Q: What does DFT-PBEsol give for Mg2Cu2SiGeO8 in Imm2?
A: The calculated E_gap is 0.00 eV.

Q: What does DFT (LDA) give for VTiSi2 in Pmmm?
A: The atomic volume is 13.1 Å³/atom.

Q: What does DFT-PBE give for Ag2Cl3 in R-3c?
A: The atomic volume is 23.6 Å³/atom.

Q: What does MS2 give for SnSi3 in P-4m2?
A: The atomic volume is 23.3 Å³/atom.

Q: What does DFT (r2SCAN) give for InAl3As4 in Amm2 (-1.5% biaxial strain in the (010) plane, other dimensions held)?
A: The total energy per atom referenced to zero strain is 5.974 meV atom⁻¹ and the average in-plane stress (σxx + σyy)/2 (tensile > 0) is -2.727 GPa.

Task: estimate the MACE-MPA-0 (machine-learned potential) result for Y2HfSiO7 in Cm (under uniaxial strain of +0.5% in the [001] direction).
Answer: total energy per atom referenced to zero strain 0.091 meV atom⁻¹ and longitudinal stress in uniaxial tension (+) or compression (−) 0.400 GPa

Q: What does DFT-PBEsol give for CuPt-ordered InGaP2?
A: The calculated Eg (direct) is 0.455 eV.
In the lab, InGaP2 (R3m) shows a band gap of 1.85 eV (CuPt-ordered, 298 K, ordered alloy, smallest gap observed).

Q: What does GFN1-xTB (tight binding) give for Ga4AlAs5 in Cm?
A: The atomic volume is 23.6 Å³/atom.

Task: estimate the DFT-PBE result for HfZrNbN3 in P3m1 (+1.2% biaxial strain in the (10-10) plane).
Answer: D(E) averaged from about 0.4 eV below to about 0.4 eV above EF 0.392 states/eV per atom, total energy per atom referenced to zero strain 4.540 meV atom⁻¹ and average in-plane stress (σxx + σyy)/2 (tensile > 0) 5.245 GPa

Q: What does DFT-PBE give for NbVN2 in P3m1 (-0.5% biaxial strain in the (0001) plane)?
A: The atomic volume is 9.8 Å³/atom.

Q: What does MACE-MPA-0 (machine-learned potential) give for indium(III) nitride in P63/mmc?
A: The B0 is 169 GPa.
In experiments on InN (P63mc), the bulk modulus is 125.5 GPa (powder, x-ray diffraction in a diamond-anvil cell).

Q: What does PBE+SOC give for rock-salt vanadium monocarbide in Fm-3m?
A: The D(E) averaged from about 0.2 eV below to about 0.2 eV above EF is 0.571 states/eV per atom and the mean Fermi velocity ⟨vF⟩ is 4.642 10⁵ m/s.

Task: estimate the DFT-PBEsol result for Nb6Co7 μ phase.
Answer: cell length a 4.808 Å, unit cell dimension c 25.68 Å, mass density 9.399 g cm⁻³, average nearest-neighbor distance 2.502 Å, shortest center-to-vertex distance in the Nb coordination polyhedron 2.613 Å and maximum distance from Nb to its first-shell neighbors 3.083 Å

Task: estimate the DFT (LDA) result for YNiC2 in Amm2 ((001)-plane biaxial strain: -2%).
Answer: D(E) averaged from about 0.2 eV below to about 0.2 eV above EF 0.344 states/eV per atom, mean Fermi velocity ⟨vF⟩ 3.366 10⁵ m/s, total energy per atom referenced to zero strain 9.609 meV atom⁻¹ and average in-plane stress (σxx + σyy)/2 (tensile > 0) -6.618 GPa

Q: What does DFT-PBEsol give for VCuI2F in P2/m (in the VCuBr2F lattice)?
A: The maximum local spin moment is 1.782 Bohr magnetons.

Q: What does DFT-PBE give for PbTi2SnO6 in P4/mmm?
A: The directional harmonic mean hole mass ⟨1/mh*⟩⁻¹ is 0.407 m_e.

Task: estimate the r2SCAN+rVV10 result for B2 RhAl in Pm-3m.
Answer: D(E) averaged from about 0.2 eV below to about 0.2 eV above EF 0.237 states/eV per atom, mean Fermi velocity ⟨vF⟩ 6.143 10⁵ m/s, Drude ħω_p (rms average over x, y and z) 4.949 eV and ⟨ρλ⟩ (orientational average) 17.58 10⁻¹⁶ Ω m²

Q: What does DFT (LDA) give for TaWMoP3 in Cm (-3% biaxial strain in the (100) plane)?
A: The calculated E_gap is 0.00 eV.

Task: estimate the DFT (LDA) result for Sn2S3Se in P3m1 ((0001) plane strained biaxially by +1%, remaining dimensions unchanged).
Answer: calculated E_gap 0.54 eV

Task: estimate the DFT-PBE result for VWN2 in Imm2.
Answer: cell length a 2.827 Å, b-axis length 5.519 Å, unit cell dimension c 4.876 Å, mass density 11.47 g cm⁻³ and average nearest-neighbor distance 2.125 Å

Task: estimate the HSE06@PBE result for alpha-quartz SiO2 in P3121.
Answer: calculated E_gap 7.54 eV
Experiment gives it a band gap of 9.0 eV (quartz, approximate).

Task: estimate the DFT-PBE result for CsK2ScV2O8 in P-3m1 (-3% uniaxial strain along [11-20], other dimensions held).
Answer: average nearest-neighbor distance 1.990 Å, shortest center-to-vertex distance in the Cs coordination polyhedron 3.174 Å and maximum distance from Cs to its first-shell neighbors 3.412 Å

Task: estimate the DFT (LDA) result for Si3Ge2Sn in P3m1 ((0001)-plane biaxial strain: +1.2%).
Answer: atomic volume 22.8 Å³/atom

Task: estimate the GFN1-xTB (tight binding) result for Ti4NbN5 in R-3m.
Answer: atomic volume 8.6 Å³/atom

Task: estimate the GFN1-xTB (tight binding) result for Ti2CN in P4/mmm (+1.6% uniaxial strain along [100], other dimensions held).
Answer: frequency of the lowest Γ-point optical mode (negative values denote imaginary frequencies) 222.5 1/cm

Q: What does DFT (LDA) give for MnZn3 in P4/mmm ((001)-plane biaxial strain: +1.6%)?
A: The atomic volume is 12.8 Å³/atom.
Experiment gives unstrained MnZn3 (Pm-3m) a volume of 14.38 Å³/atom (diffraction).

Task: estimate the DFT-PBEsol result for AuNi2 in I4/mmm (antiferromagnetic order between adjacent (110) planes).
Answer: magnetization M 0.00 μB per atom

Q: What does MACE-MPA-0 (machine-learned potential) give for CdVO3 in Cmcm (relaxed from Cmcm)?
A: The atomic volume is 17.0 Å³/atom.
When CdVO3 (Pnma) is measured, the volume is 13.39 Å³/atom (diffraction).

Q: What does rigid-ion Morse (force field) give for forsterite (Mg2SiO4) in Pnma (-0.8% uniaxial strain along [100])?
A: The atomic volume is 10.5 Å³/atom.
When unstrained Mg2SiO4 (Pnma) is measured, the volume is 10.37 Å³/atom (295 K, diffraction).

Q: What does PET-OMat-S (machine-learned potential) give for CoPd3AgCd3 in P4mm?
A: The G_VRH is 30.16 GPa, the Young's modulus (Voigt–Reuss–Hill average) is 81.76 GPa, the elastic stiffness c11 is 122.3 GPa, the elastic stiffness c12 is 70.59 GPa, the elastic stiffness c13 is 86.20 GPa and the elastic stiffness c33 is 119.5 GPa.

Q: What does DFT-PBEsol give for Mg2PI in P3m1?
A: The electron effective mass is 0.19 m_e.

Task: estimate the DFT-PBE result for Y2Sc4InN7 in R3m.
Answer: cell length a 3.305 Å, unit cell dimension c 56.16 Å, mass density 5.350 g cm⁻³ and average nearest-neighbor distance 2.316 Å